Within DFT-LDA, the (0001) surface plane of Mo2P2O (space group R-3m, rhombohedral) (film 18.6 angstroms in thickness) is found to have a mean distance to the nearest neighbour of 2.048 Å, a distance between the film's outermost nuclei of 17.07 Å and a shortest distance between two atoms of 1.738 Å.

Pt substituting for Rh (4-fold site) in MgRh6As4 (space group P-6m2) (1 in 18) was studied in GGA-PBEsol, where its substitution energy equals 0.42 eV.

Neutral V_Si (site 12 of 15) in GeSi15 (space group Cm, monoclinic) (supercell size: 48 atoms) was studied in MS2 (remark: doubtful: the moment doesn't fit the electron count, so bands are partly filled on this k-mesh), where its net spin moment of the cell equals 1 μB and its largest spin moment on one atom equals 0.208 μB.

A (0001) thin film of Ge3N4 (trigermanium tetranitride) (~8 Å thick, outermost N replaced by Sb) was studied in HSE06@PBE, where its ionization potential equals 5.71 eV.

Within GGA-PBE, a neutral Be vacancy in Be4CuCd (space group F-43m) (24-atom cell, from the pure elements) is found to have a formation energy of 0.49 eV.

Within GGA-PBEsol, hexagonal lanthanum oxysulphide (space group P-3m1, trigonal) is found to have a lattice constant a of 4.021 Å and a lattice constant c of 6.879 Å. In the lab, La2O2S (P-3m1) shows a = 4.04 Å (hexagonal).

Within GGA-PBE, NiPtCo (space group I4mm, tetragonal) is found to have a net magnetic moment of 0.92 μB per atom.

The (001) surface of RuCo5 (space group P2/m) (6.2 Å film) was studied in GGA-PBE, where its surface energy equals 2.25 J/m².

Ga2InScY2N6 (space group Cm, monoclinic) was studied in HSE (remark: doubtful: it includes the strain energy of another functional's geometry), where its energy of mixing from Sc3InGa2N6 and Y3InGa2N6 in the Cm structure equals 20.93 meV/atom.

Within PBEsol+D3(BJ), PbCsCl2F (space group Cmmm, orthorhombic) is found to have a hole mass (harmonic mean over directions) of 0.265 m_e.

Within MACE-MPA-0 (machine-learned potential), the (100) surface plane of NiPdSi2 (space group P21, monoclinic) (film 13.5 angstroms in thickness) is found to have a surface energy of 1.06 J/m².

AlGaP2 (space group P3m1, trigonal) was studied in SevenNet-0 (machine-learned potential), where its volume equals 20.9 Å³ per atom.

Within WC, the (111) surface plane of awaruite (FeNi3) (film 8.0 angstroms in thickness) is found to have a net magnetic moment of 1.19 μB per atom.

PbFCl-type BaFI was studied in GGA-PBEsol, where its lattice constant a equals 4.615 Å and its lattice constant c equals 7.903 Å. When it is measured, a = 4.66 Å (PbFCl type).

Within DFT-LDA, PbSiO3 (space group Cm) is found to have a volume of 13.8 Å³ per atom. In the lab, PbSiO3 (P2/c) shows a volume of 14.93 Å³/atom (diffraction).

RbCs3O2 (space group Pn-3m, cubic) was studied in MACE-MPA-0 (machine-learned potential), where its volume equals 30.8 Å³ per atom.